Computed values

formula, space group, system, theory, remark, result, experiment
monoclinic Ge3C2, "Cm, #8", "B_C (site 3 of 4), 25% B", GFN1-xTB (tight binding), -, N(E) within ~0.4 eV of E_F 0.074 states/eV per atom, -
orthorhombic ordered ZnSe0.4Te0.6, "F222, #22", "As_Te (site 1 of 2), 1 in 9", PET-MAD-S 1.6 (machine-learned potential), -, ΔE_sub 1.02 eV, -
In2SeS, P3m1, "Zn substituting for In (site 3 of 4), 1 in 16", DFT (LDA), doubtful, total spin magnetic moment of the cell 0.498 Bohr magnetons; largest on-site spin moment 0.044 Bohr magnetons, -
IrRh2Al3, P-3m1, -, DFT-PBE, -, intraband plasma energy for polarisation parallel to the c axis 4.635 eV; direction-averaged resistivity scaling figure of merit (ρ_0λ) 16.85 10⁻¹⁶ Ω m²; product of resistivity and electron mean free path in the ab plane 16.68 10⁻¹⁶ Ω m²; out-of-plane (c-axis) ρλ product 17.20 10⁻¹⁶ Ω m²; mixing energy relative to IrAl and RhAl in the Pm-3m structure -3.611 meV/atom; polycrystalline Poisson's ratio ν (Hill average) 0.295, -
trigonal TiSiC2, "P3m1, #156", "Ti_Si (q = 0) (site 2 of 2), under -1.5% of biaxial strain in the (0001) plane (on the ordered crystal's own axes), 32-atom cell", DFT-PBEsol, -, computed largest gap near E_F 1.016 eV; computed occupied-unoccupied gap 1.016 eV, -
tetragonal ordered Ge0.8Si0.2, "I-4m2, #119", -, DFT-PBE, -, unit-cell parameter a 4.030 angstrom; c lattice constant 28.36 angstrom, -
orthorhombic ordered Mg0.5Zn0.5O, "Cmmm, #65", "(100) slab, 7.9 Å film", PET-OMat-S (machine-learned potential), -, surface energy 2.54 J/m2, -
NbWS2Se2, Pm, "As substituting for Se (site 4 of 4), 25% As", DFT (LDA), -, N(E) within ~0.4 eV of E_F 0.576 states/eV per atom, -
rhombohedral NaLiTaNbO6, "R3, #146", -, DFT-PBEsol, -, orientationally averaged effective hole mass (harmonic average) 2.307 m0; G_VRH 65.88 GPa; Young's modulus E in the Hill approximation 164.0 GPa; single-crystal elastic constant C11 200.1 GPa; single-crystal elastic constant C12 47.88 GPa; single-crystal elastic constant C13 62.99 GPa, -
monoclinic MgSiO3, "C2/m, #12", "(100) slab, 20.7 Å film", DFT (LDA), -, computed smallest direct gap 3.067 eV, "bulk MgSiO3 (enstatite, Pbca): band gap 8.8 eV (300 K, normal-incidence specular reflectance)"
orthorhombic Pd3Ni4Ge4Si, "Fmm2, #42", "In_Pd (site 1 of 2), 1 in 6", SCAN, doubtful: it includes the strain energy of another functional's geometry, ΔE_sub 1.36 eV, -
tetragonal In2GaAs3, "I-4m2, #119", "(100) slab, 8.4 Å film", SCAN, -, VBM depth below vacuum 5.05 eV, -
rhombohedral Sb, R-3m, -, DFT-PBE, -, unit-cell parameter a 4.378 angstrom; c lattice constant 11.55 angstrom, "a = 4.308, c = 11.274 Å"
orthorhombic LaGaO3, Pnma, "(100) surface, 11.0 Å film", DFT-PBE, -, VBM depth below vacuum 5.94 eV, -
rhombohedral ordered Ge1.5Si1.5N4, "R3, #146", "Ge_Si (q = 0), 28-atom cell, from the pure elements", DFT-PBEsol, -, E_form 2.30 eV, -
rhombohedral ordered GaP0.5Sb0.5, "R3m, #160", "(11-20) slab, 4.1 Å film", DFT-PBE, -, computed smallest direct gap 1.616 eV, -
TiSe, P63/mmc, "(10-10) surface, 8.7 Å film", rev-vdW-DF2, -, WF 4.10 eV, -
tetragonal AgInSe2, "P4/nmm, #129", "(100) slab, 3.9 Å film", PET-MAD-S 1.6 (machine-learned potential), -, surface energy 0.10 J/m2, -
monoclinic PtSSe, "P21/m, #11", "P_Se, 25% P", PBE+D3(BJ), "doubtful: the average over energy may be far from the value at the Fermi level itself, and can even change the other way", N(E) within ~0.4 eV of E_F 0.201 states/eV per atom, -
trigonal Cd5ZnSSe5, "P3m1, #156", "v_Cd (q = 0) (site 3 of 5), 36-atom cell", DFT (LDA), -, largest on-site spin moment 0.000 Bohr magnetons, -
WMoSe3Te, C2/m, -, DFT-r2SCAN, -, computed energy band gap 0.83 eV, -
trigonal LaY3O6, "P3m1, #156", -, DFT-r2SCAN, -, unit-cell parameter a 3.731 angstrom; c lattice constant 11.83 angstrom, -
NbWS4, -, "Sc_Nb in a sheet, 1 in 6", DFT-PBEsol, -, N(E) within ~0.4 eV of E_F 0.422 states/eV per atom, -
tetragonal HfVSi, "P4/nmm, #129", -, DFT-r2SCAN, -, unit-cell parameter a 3.645 angstrom; c lattice constant 7.144 angstrom, "a = 3.662, c = 7.135 Å (PbFCl type)"